## Al2AsIn2PSb2 (space group Fmm2, No. 42), +1% uniaxial strain along [100]
HSEsol results
calculated direct band gap: 0.976 eV
strain energy per atom: 0.754 meV per atom
uniaxial stress (+ tensile, − compressive): 0.882 GPa

## Li2CdGeSe4 (space group I-42m)
optB88-vdW results
volume per atom: 23 Å³/atom

## O2Sn (space group Cc, No. 9)
SCAN results
volume per atom: 22 Å³/atom
experimental value: O2Sn (P42/mnm): volume = 11.92 Å³/atom (diffraction)

## HfSe2Te2Zr (space group C2/m, No. 12), -1.6% biaxial strain in the (100) plane
r²SCAN+D3(BJ) results
lattice parameter a: 14.67 Å
cell length b: 3.810 Å
c: 6.588 Å
D_calc: 6.782 g cm⁻³
average nearest-neighbor distance ⟨d_NN⟩: 2.730 Å
min. Hf–1NN distance: 2.657 Å

## Ag3Zr2 (space group P4/nmm, No. 129), +1% biaxial strain in the (100) plane
PET-MAD-S 1.6 (machine-learned potential) results
minimum optical phonon frequency ω_min at the Γ point (imaginary modes negative): 50.87 1/cm

## GeMg2O8SnZn2 (space group C2/m, No. 12)
DFT-r2SCAN results
enthalpy of formation: -2.1 eV atom⁻¹

## Ga2Ge2La (space group I4/mmm, No. 139)
DFT-HSE06 results
volume per atom: 21 Å³/atom

## Al2AsGa3Sb4 (space group Imm2, No. 44), -0.75% uniaxial strain along [010]
evGW0@r²SCAN results
calculated direct band gap: 1.195 eV

## BeTe3Zn2 (space group P3m1, No. 156), at 1 GPa
TM results
remark: doubtful: the cell isn't fully relaxed
volume per atom: 25 Å³/atom

## TaNb5N6 (space group P-62m)
DFT-r2SCAN results
average DOS within approximately ±0.4 eV of the Fermi level: 0.190 states/eV per atom
maximum zone-centre vibrational frequency of the computational cell: 666.4 1/cm
enthalpy of mixing ΔH_mix from the P63/mmc end members NbN and TaN: -2.979 meV per atom

## MoVTe4 (space group P-6m2)
B3LYP results
magnetic moment: 0.2 μB/atom

## F6MoV (space group R-3, No. 148), +2.25% uniaxial strain along [11-20]
MACE-MPA-0 (machine-learned potential) results
minimum optical phonon frequency ω_min at the Γ point (imaginary modes negative): 106.2 1/cm

## AuGaHgY (space group F-43m, No. 216)
DFT-r2SCAN results
volume per atom: 21 Å³/atom

## Cu2OSe (space group I-42d, No. 122)
PET-OMat-S (machine-learned potential) results
volume per atom: 15 Å³/atom

## BIr (space group P-6m2, No. 187)
DFT-HSE06 results
average DOS within approximately ±0.2 eV of the Fermi level: 0.286 states/eV per atom
avg. Fermi velocity v_F: 5.659 10⁵ m/s
energy relative to the P4/nmm phase: 13.93 meV per atom

## Co2Ga3Mn (space group P4/mmm, No. 123), -3.6% biaxial strain in the (110) plane
r²SCAN+rVV10 results
volume per atom: 12 Å³/atom

## AsOsSb (space group Pmn21, No. 31)
PET-OMat-S+D3(BJ) (machine-learned potential) results
minimum optical phonon frequency ω_min at the Γ point (imaginary modes negative): 101.9 1/cm
lattice thermal conductivity at 300 K, averaged over x, y and z: 25.64 W/mK
average κ_L at 300 K (isotopically pure): 26.13 W/mK

## Au2RhZr (space group P4/mmm, No. 123)
BEEF-vdW results
enthalpy of formation: -0.4 eV atom⁻¹

## Sc2RuPd (space group P4/mmm)
HISS results
remark: without LO-TO splitting
highest Γ-point phonon frequency: 342 1/cm

## CCr (space group Fm-3m, No. 225), +1.6% biaxial strain in the (110) plane, other dimensions held
DFT (LDA) results
average DOS within approximately ±0.2 eV of the Fermi level: 1.092 states/eV per atom
avg. Fermi velocity v_F: 3.064 10⁵ m/s
highest spin moment of any atom: 0.002 μB

## AuO2Rh (space group P63/mmc, No. 194)
DFT-PBEsol results
orientationally averaged effective hole mass (harmonic average): 3.615 m_0
modulus of rigidity (Hill average): 49.44 GPa
aggregate Young's modulus Y (VRH): 136.6 GPa
single-crystal elastic constant C11: 249.4 GPa
single-crystal elastic constant C12: 127.4 GPa

## Cr3Al (space group Fm-3m)
DFT-r2SCAN results
remark: doubtful
highest spin moment of any atom: 2.802 μB

## AlCu2Se4Tl (space group I-4, No. 82)
SevenNet-l3i5 (machine-learned potential) results
single-crystal elastic constant C44: 22.77 GPa
Poisson's ratio (Hill): 0.361
polycrystalline longitudinal elastic wave velocity v_l: 3.735 km s⁻¹
aggregate shear-wave velocity V_S: 1.743 km s⁻¹
Debye temperature from elastic wave velocities: 201.9 K

## ilmenite-type CaO3Pb
DFT-PBEsol results
remark: without LO-TO splitting
highest Γ-point phonon frequency: 536 1/cm

## Ag2Al2STe3 (space group C2, No. 5)
DFT-PBEsol results
bulk modulus B_0: 54 GPa

## RhSiSr (space group P4/nmm, No. 129)
PET-OMat-S (machine-learned potential) results
remark: without LO-TO splitting
highest Γ-point phonon frequency: 349 1/cm

## AlB6Ga2 (space group R-3m, No. 166)
r²SCAN-L results
enthalpy of formation: 0.3 eV atom⁻¹

## Ta2S5 (space group C2/c)
AM05 results
conduction-band effective mass: 0.23 m_0

## Ba2LaO6Ru (space group P-1, No. 2), -0.5% biaxial strain in the (100) plane
vdW-DF-C09 results
remark: not the ground state
highest spin moment of any atom: 1.861 μB
experimental value: unstrained Ba2LaO6Ru (P-1): ordered moment = 1.96 μB (powder, for Ru, neutron diffraction)

## Ca3S8SnSr3 (space group R-3m, No. 166), -3% uniaxial strain along [11-20]
DFT-PBEsol results
remark: doubtful
orientationally averaged electronic relative permittivity ε_r,∞: 5.162
mean long-wavelength refractive index: 2.272

## C3Si2Ti (space group P3m1, No. 156), -1% uniaxial strain along [0001]
DFT-PBEsol results
calculated band gap: 1.2 eV

## AlCu2V (space group Fm-3m, No. 225)
DFT (LDA) results
remark: doubtful: it includes the strain energy of another functional's geometry
enthalpy of formation: 0.0 eV atom⁻¹